Compound & Symmetry & Case & Functional & Remark & Result & experimental value \\
\hline
Ga$_4$N$_2$PAs & P3m1 & P3m1 order with 40% unlike pairs & revTPSS & - & N(E) within ~0.4 eV of E$_F$ 0.083 states/eV per atom & - \\
NbTaSe & Imma & - & rVV10 & - & N(E) within ~0.4 eV of E$_F$ 0.629 states/eV per atom; relative energy vs. the P4mm ordering with 54% heteroatomic pairs 1.483 meV/atom & - \\
CuPdRh$_6$ & C2/m & -0.75% biaxial strain in the (001) plane & r²SCAN & - & N(E) within ~0.4 eV of E$_F$ 1.272 states/eV per atom; E(ε) − E(0) 1.976 meV/atom; mean in-plane stress σ$_∥$ (positive = tensile) -3.204 GPa & - \\
MoTaTi$_2$GeSi & Pm & +1.2% shear strain between [001] and [010] & vdW-DF-cx & - & N(E) within ~0.4 eV of E$_F$ 0.703 states/eV per atom & - \\
CdZnAg$_4$O$_8$ & F$\bar{4}$3m & on the lattice of Cu4ZnCdO8 & rSCAN & doubtful: the cells may be in different spin or electronic states, so their differences needn't come from the stated change & N(E) within ~0.4 eV of E$_F$ 0.883 states/eV per atom & - \\
Nb$_3$TaAs$_4$Se$_4$ & C2 & - & HSEsol & - & N(E) within ~0.4 eV of E$_F$ 0.390 states/eV per atom & - \\
Ti9Al3C2N & P-3m1 & -3.6% biaxial strain in the (10-10) plane & r²SCAN & - & N(E) within ~0.4 eV of E$_F$ 0.678 states/eV per atom; E(ε) − E(0) 36.44 meV/atom; mean in-plane stress σ$_∥$ (positive = tensile) -11.82 GPa & - \\
MoSeTe & Pm & -1.5% biaxial strain in the (001) plane & optB88-vdW & - & N(E) within ~0.4 eV of E$_F$ 0.312 states/eV per atom & - \\
CdPt$_2$W & P4/mmm & - & LDA & - & N(E) within ~0.4 eV of E$_F$ 0.486 states/eV per atom & - \\
Zn$_{17}$La$_2$ & R$\bar{3}$m & - & HSE12s & - & N(E) within ~0.4 eV of E$_F$ 0.220 states/eV per atom & - \\
AlB2-type MnB2 & P6/mmm & +2.25% shear strain between [1-100] and [0001] & AM05 & - & N(E) within ~0.4 eV of E$_F$ 0.276 states/eV per atom; highest spin moment of any atom 2.355 μ_B & unstrained MnB2 (P6/mmm): ordered moment = 2.6 μB (powder, for Mn, neutron diffraction) \\
MnIr & P4/mmm & +1.2% shear strain between [110] and [001] & rVV10 & - & N(E) within ~0.4 eV of E$_F$ 1.044 states/eV per atom; E(ε) − E(0) 1.222 meV/atom; τ 2.414 GPa & - \\
Mn5Pt & Cmmm & - & HSE06 & - & N(E) within ~0.4 eV of E$_F$ 0.372 states/eV per atom; highest spin moment of any atom 3.996 μ_B & - \\
MoNb$_2$TaS$_8$ & Pmm2 & +1% uniaxial strain along [100], other dimensions held & TM & - & N(E) within ~0.4 eV of E$_F$ 0.572 states/eV per atom & - \\
MgZn$_2$Au$_8$ & C2/m & on the lattice of Au8Zn2Ga & HISS & - & N(E) within ~0.4 eV of E$_F$ 0.217 states/eV per atom & - \\
MoV$_2$Se$_6$ & P1 & P1 order & BEEF-vdW & - & N(E) within ~0.4 eV of E$_F$ 0.488 states/eV per atom & - \\
GaPdMg & P2$_1$/c & - & GAM & - & N(E) within ~0.4 eV of E$_F$ 0.293 states/eV per atom & - \\
Mo$_3$NbSe$_7$Te & P3m1 & - & r2SCAN+D3(BJ) & - & N(E) within ~0.4 eV of E$_F$ 0.252 states/eV per atom & - \\
Cu$_2$Ni$_9$Fe & P4/mmm & - & PBEsol & - & N(E) within ~0.4 eV of E$_F$ 1.179 states/eV per atom; spin polarization near the Fermi level -49.62 %; highest spin moment of any atom 2.717 μ_B & - \\
SnCo$_2$Hf & P4$_2$/mmc & no spin & MVS & - & N(E) within ~0.4 eV of E$_F$ 0.835 states/eV per atom & - \\
Cr$_3$Ta$_4$C$_7$ & R3 & spins up-up-down & rMS-RPBEl & - & N(E) within ~0.4 eV of E$_F$ 0.327 states/eV per atom; spin polarization near the Fermi level -15.57 %; highest spin moment of any atom 2.115 μ_B & - \\
Au$_5$Co$_4$ & I4/mmm & spins ferromagnetic & PBEsol+SOC & - & N(E) within ~0.4 eV of E$_F$ 1.116 states/eV per atom; highest spin moment of any atom 1.806 μ_B; largest absolute orbital contribution to an atom's magnetic moment 0.069 μ_B & - \\
Zn$_4$Al$_6$Sr & P$\bar{6}$m2 & - & LDA & doubtful & N(E) within ~0.4 eV of E$_F$ 0.370 states/eV per atom & - \\
Cd$_7$Ir$_3$ & Im$\bar{3}$m & -1.5% biaxial strain in the (111) plane, other dimensions held & OFR2 & - & N(E) within ~0.4 eV of E$_F$ 0.491 states/eV per atom & - \\
TaW4MoC6 & P3m1 & on the lattice of TaW4MoN6 & r²SCAN & - & N(E) within ~0.4 eV of E$_F$ 0.264 states/eV per atom & - \\
C$_{20}$H$_{20}$F$_6$O$_4$PS$_{12}$ & P$\bar{1}$ & at 0.5 GPa & LDA & - & N(E) within ~0.4 eV of E$_F$ 0.065 states/eV per atom & - \\
CrN & P63mc & - & r²SCAN & - & N(E) within ~0.4 eV of E$_F$ 0.599 states/eV per atom; energy difference ΔE with respect to the P63/mmc phase -13.10 meV/atom & - \\
In$_{12}$C$_2$P$_3$N & P1 & +2.4% biaxial strain in the (001) plane, other dimensions held & r²SCAN & - & N(E) within ~0.4 eV of E$_F$ 0.255 states/eV per atom; E(ε) − E(0) 9.417 meV/atom; mean in-plane stress σ$_∥$ (positive = tensile) 2.853 GPa & - \\
VSi$_7$C$_8$ & P3m1 & - & LDA & - & N(E) within ~0.4 eV of E$_F$ 0.138 states/eV per atom; spin polarization near the Fermi level 3.48 %; highest spin moment of any atom 0.332 μ_B & - \\
NiAl$_2$ & I4/mcm & - & r²SCAN & - & N(E) within ~0.4 eV of E$_F$ 0.366 states/eV per atom & - \\
Pb3Be4S3Te4 & R3m & on the lattice of Hg3Be4S3Te4 & r²SCAN & - & N(E) within ~0.4 eV of E$_F$ 0.143 states/eV per atom & - \\
WNb$_2$Si$_3$C$_6$ & P3m1 & +6.75% shear strain between [11-20] and [0001] & LDA & doubtful: the average over energy may be far from the value at the Fermi level itself, and can even change the other way & N(E) within ~0.4 eV of E$_F$ 0.381 states/eV per atom & - \\